First-principles data

We ran r²SCAN on Rb2NaRhF6 (Fm-3m) and found that its volume per atom is 15.2 Å³ per atom. As measured, it has a volume of 15.31 Å³/atom (diffraction).
We ran PBEsol on MgRh2In (Cmcm) and found that its volume per atom is 15.5 Å³ per atom.
We ran PBEsol on ScLu3Ge4 (Cm) and found that its volume per atom is 20.0 Å³ per atom.
We ran optB88-vdW on Cu3VZr2 (R-3m) and found that its volume per atom is 15.6 Å³ per atom.
We ran HSE06 on Ti2ScCa2BaO9 (P-3m1) and found that its volume per atom is 12.4 Å³ per atom.
When YLi2RbCl6 (R-3) is calculated with PBEsol, the volume per atom is 28.4 Å³ per atom.
We ran PBEsol on Pt5PdNb4 (Cmmm) and found that its volume per atom is 15.6 Å³ per atom.
When InGa3Se4 (P2/m) is calculated with PET-MAD-S 1.6+D3(BJ) (machine-learned potential), the volume per atom is 25.7 Å³ per atom.
We ran r²SCAN on TaZr2Ge2 (P4/mbm) and found that its volume per atom is 18.4 Å³ per atom.
We ran HSE06 on Au3Na2KAsP (R3m) and found that its volume per atom is 24.0 Å³ per atom.
When Zn4Ni2Y (I4/mmm) is calculated with PBEsol, the volume per atom is 14.2 Å³ per atom.
When Al3PdMg3Ge2 (P-62m) is calculated with r²SCAN, the volume per atom is 17.5 Å³ per atom.
We ran PBEsol on Co3PtAl4 (Im-3m) and found that its volume per atom is 12.1 Å³ per atom.
We ran r²SCAN on BiAgCuO3 (Pc) and found that its volume per atom is 14.1 Å³ per atom.
When MoWC2 (Imm2) is calculated with PET-MAD-S 1.6 (machine-learned potential), the volume per atom is 10.5 Å³ per atom.
We ran r²SCAN on Cu6NiCo3Pt2 (Cm) and found that its volume per atom is 12.2 Å³ per atom.
When CaPtPdGe2 (I-4m2) is calculated with PBEsol, the volume per atom is 18.5 Å³ per atom.
When Pd12WV2 (I4/m) is calculated with r²SCAN, the volume per atom is 14.6 Å³ per atom.
We ran PBEsol on KCs5S6 (Amm2) and found that its volume per atom is 36.8 Å³ per atom.
When LaYBC2 (I4mm) is calculated with r²SCAN, the volume per atom is 15.9 Å³ per atom.
We ran PBEsol on GaAu5Sr (I-4m2) and found that its volume per atom is 19.3 Å³ per atom.
When Ba4SbS2 (Cmcm) is calculated with r²SCAN, the volume per atom is 38.7 Å³ per atom.
We ran PBEsol on Zn2SiGeAs4 (Ama2) and found that its volume per atom is 22.0 Å³ per atom.
When Au8Hf (I4/mmm) is calculated with PBEsol, the volume per atom is 17.3 Å³ per atom.
When GaAgP2Se6 (P-31c) is calculated with rev-vdW-DF2, the volume per atom is 23.6 Å³ per atom. In the lab, it shows a volume of 23.44 Å³/atom (diffraction).
When BaSrIn2P2 (Imma) is calculated with HSE06, the volume per atom is 31.3 Å³ per atom.
We ran PET-OMat-S (machine-learned potential) on Ni4Mn3Fe (I4/mmm) (remark: doubtful: it relaxed to a cell whose proportions differ from the given one's by over 8%) and found that its volume per atom is 12.1 Å³ per atom.
We ran r2SCAN+rVV10 on Pt2Si (I4/mmm) and found that its volume per atom is 15.3 Å³ per atom. As measured, it has a volume of 15.49 Å³/atom (diffraction).
We ran r²SCAN on Cd2SSe (P3m1) and found that its volume per atom is 27.2 Å³ per atom.
When α-quartz SiO2 is calculated with Tersoff (force field), the volume per atom is 13.7 Å³ per atom. As measured, SiO2 (P3221) has a volume of 12.57 Å³/atom (diffraction).
When Gd4RbCs3Se8 (R-3m) is calculated with PBEsol, the volume per atom is 31.5 Å³ per atom.
We ran SevenNet-0 (machine-learned potential) on Cu2ThBa2Se5 (C2/m) and found that its volume per atom is 27.2 Å³ per atom.